{"compound": "Cs₂GeP₂", "space_group": "Ibam", "system": "neutral O interstitial, calculated in a cell of 30 atoms", "method": "HISS", "computed maximum gap around the Fermi energy [eV]": 2.280, "computed electronic gap between occupied and empty levels [eV]": 2.280}
{"compound": "Ba₂LaRuO₆", "space_group": "R3̄", "system": "neutral Ba-site vacancy, calculated in a cell of 30 atoms", "method": "DFT-HSE06", "remark": "not the ground state; doubtful", "computed maximum gap around the Fermi energy [eV]": 0.708}
{"compound": "wurtzite-stannite Cu₂CdSiS₄", "system": "As on the Si site, 1/4 substitution", "method": "DFT-HSE06", "computed maximum gap around the Fermi energy [eV]": 0.802, "computed electronic gap between occupied and empty levels [eV]": 0.601, "M_tot per cell [μB]": 1, "maximum local spin moment [μB]": 0.178, "observed": "undoped Cu2CdSiS4 (orthorhombic, Pmn21): band gap 2.45 eV"}
{"compound": "Y4Sc3InN8", "space_group": "Imm2", "system": "Ca substituting for Y (site 2 of 4), 1 in 8", "method": "DFT-PBEsol", "computed maximum gap around the Fermi energy [eV]": 0.393, "computed electronic gap between occupied and empty levels [eV]": 0.000}
{"compound": "FrMnF₃", "space_group": "Pm3̄m", "method": "DFT-HSE06", "computed maximum gap around the Fermi energy [eV]": 5.843, "computed electronic gap between occupied and empty levels [eV]": 5.843, "maximum local spin moment [μB]": 4.523}
{"compound": "InGaSTe", "space_group": "Pm", "system": "neutral Ga-on-In antisite (next to 1 In and 3 S), 32-atom cell", "method": "DFT-HSE06", "computed maximum gap around the Fermi energy [eV]": 1.470, "computed electronic gap between occupied and empty levels [eV]": 1.470}
{"compound": "Zn4SSe3", "space_group": "P3m1", "method": "GW (G0W0@r²SCAN)", "computed maximum gap around the Fermi energy [eV]": 2.683, "computed electronic gap between occupied and empty levels [eV]": 2.683}
{"compound": "ordered Cs₀.₅Na₀.₅MgSb", "space_group": "P4mm", "system": "neutral Na-site vacancy, calculated in a cell of 24 atoms", "method": "optB88-vdW", "computed maximum gap around the Fermi energy [eV]": 0.888, "computed electronic gap between occupied and empty levels [eV]": 0.000}
{"compound": "TlAsTe₂", "space_group": "R3m", "method": "DFT-HSE06", "computed maximum gap around the Fermi energy [eV]": 0.723, "computed electronic gap between occupied and empty levels [eV]": 0.723, "observed": "TlAsTe2 (amorphous): optical gap 0.62 eV (300 K)"}
{"compound": "ordered Cs₀.₅Rb₀.₅CdSb", "space_group": "P3̄m1", "system": "Bi on the Sb site, 1/8 substitution", "method": "GW (G0W0@r²SCAN)", "computed maximum gap around the Fermi energy [eV]": 0.502, "computed electronic gap between occupied and empty levels [eV]": 0.502}
{"compound": "TlZnCl₃", "space_group": "C2/m", "system": "neutral Zn-site vacancy, calculated in a cell of 30 atoms", "method": "DFT-HSE06", "computed maximum gap around the Fermi energy [eV]": 3.455, "computed electronic gap between occupied and empty levels [eV]": 0.979, "M_tot per cell [μB]": 2, "maximum local spin moment [μB]": 0.332}
{"compound": "Cd2HgZnS4", "space_group": "Pm", "system": "In substituting for Hg, 1 in 4", "method": "DFT (LDA)", "computed maximum gap around the Fermi energy [eV]": 0.552, "computed electronic gap between occupied and empty levels [eV]": 0.000}
{"compound": "CdSn₃O₄", "space_group": "P2₁/m", "system": "neutral O-site vacancy (site 4 of 4), calculated in a cell of 32 atoms", "method": "DFT-HSE06", "computed maximum gap around the Fermi energy [eV]": 0.248, "computed electronic gap between occupied and empty levels [eV]": 0.248}
{"compound": "Cs₂AuBi", "space_group": "Cmcm", "system": "Te on the Bi site, 1/8 substitution", "method": "B1WC", "computed maximum gap around the Fermi energy [eV]": 0.578, "maximum local spin moment [μB]": 0.089}
{"compound": "scandium(III) telluride (Sc₂Te₃)", "space_group": "P1̄", "system": "S on the Te site (site 1 of 6), 1/24 substitution", "method": "SOGGA11", "computed maximum gap around the Fermi energy [eV]": 0.201, "computed electronic gap between occupied and empty levels [eV]": 0.201}
{"compound": "Fe4TiSi3", "space_group": "P4/mmm", "system": "Ge substituting for Si (site 3 of 3), 1 in 12", "method": "SCAN0", "computed maximum gap around the Fermi energy [eV]": 2.223, "computed electronic gap between occupied and empty levels [eV]": 2.223}
{"compound": "CdS", "space_group": "Cm", "system": "P substituting for S (site 4 of 6), 1 in 24", "method": "DFT-HSE06", "remark": "doubtful: the cells may be in different spin or electronic states, so their differences needn't come from the stated change", "computed maximum gap around the Fermi energy [eV]": 1.683, "M_tot per cell [μB]": 0.000, "maximum local spin moment [μB]": 0.000, "observed": "undoped CdS (hexagonal (greenockite)): band gap 2.42 eV (direct)"}
{"compound": "wolframite indium niobate", "method": "DFT-HSE06", "computed maximum gap around the Fermi energy [eV]": 4.814, "computed electronic gap between occupied and empty levels [eV]": 4.814}
{"compound": "KSbO3", "space_group": "Fd-3m", "method": "DFT-HSE06", "computed maximum gap around the Fermi energy [eV]": 3.059, "computed electronic gap between occupied and empty levels [eV]": 3.059}
{"compound": "body-centered tetragonal niobium dioxide", "space_group": "I4₁/a", "system": "neutral H interstitial, calculated in a cell of 48 atoms", "method": "SCAN+rVV10", "computed maximum gap around the Fermi energy [eV]": 0.469, "computed electronic gap between occupied and empty levels [eV]": 0.000, "observed": "undoped NbO2 (I41/a): band gap 0.88 eV"}
{"compound": "SrLaAgSe3", "space_group": "C2/m", "system": "neutral Ag-on-La antisite, 36-atom cell", "method": "DFT-HSE06", "computed maximum gap around the Fermi energy [eV]": 1.223, "computed electronic gap between occupied and empty levels [eV]": 0.127}
{"compound": "LiNbO3-type zinc metagermanate", "system": "Ag on the Ge site, 1/8 substitution", "method": "DFT-HSE06", "computed maximum gap around the Fermi energy [eV]": 1.786, "computed electronic gap between occupied and empty levels [eV]": 0.707, "M_tot per cell [μB]": 1, "maximum local spin moment [μB]": 0.327}
{"compound": "cadmium silicon phosphide chalcopyrite", "method": "DFT-HSE06", "computed maximum gap around the Fermi energy [eV]": 2.026, "computed electronic gap between occupied and empty levels [eV]": 2.026, "observed": "band gap 2.2 eV"}
{"compound": "YCuSe2", "space_group": "P3m1", "system": "neutral Se vacancy (4-fold site), 36-atom cell", "method": "DFT-PBEsol", "computed maximum gap around the Fermi energy [eV]": 1.138}
{"compound": "Ge₁₁Si", "space_group": "C2", "system": "Sn on the Si site, 1/4 substitution", "method": "CAM-B3LYP", "computed maximum gap around the Fermi energy [eV]": 2.921, "computed electronic gap between occupied and empty levels [eV]": 2.921}
{"compound": "AgHS", "space_group": "Aem2", "system": "Se on the S site, 1/8 substitution", "method": "GW (G0W0@r²SCAN)", "computed maximum gap around the Fermi energy [eV]": 3.127, "computed electronic gap between occupied and empty levels [eV]": 3.127}
{"compound": "CdZnS2", "space_group": "Pm", "method": "DFT-HSE06", "computed maximum gap around the Fermi energy [eV]": 2.514, "computed electronic gap between occupied and empty levels [eV]": 2.514}
{"compound": "YAl3C3", "space_group": "P63/mmc", "method": "DFT-HSE06", "computed maximum gap around the Fermi energy [eV]": 0.620, "computed electronic gap between occupied and empty levels [eV]": 0.620}
{"compound": "Hg4ZnSeTe4", "space_group": "I-4", "system": "neutral Te interstitial, 30-atom cell", "method": "HSE12s", "computed maximum gap around the Fermi energy [eV]": 0.763, "computed electronic gap between occupied and empty levels [eV]": 0.763}
{"compound": "TiSi₃O₈", "space_group": "Pmmm", "method": "DFT-PBEsol", "computed maximum gap around the Fermi energy [eV]": 1.055, "computed electronic gap between occupied and empty levels [eV]": 1.055}
{"compound": "Na₂TlPS₄", "space_group": "I4̄2m", "system": "neutral Na-site vacancy, calculated in a cell of 32 atoms", "method": "DFT-HSE06", "computed maximum gap around the Fermi energy [eV]": 3.649, "computed electronic gap between occupied and empty levels [eV]": 0.000}
{"compound": "orthorhombic barium plumbate", "system": "Se on the O site (5-fold site), 1/18 substitution", "method": "DFT-r2SCAN", "computed maximum gap around the Fermi energy [eV]": 0.362, "computed electronic gap between occupied and empty levels [eV]": 0.362}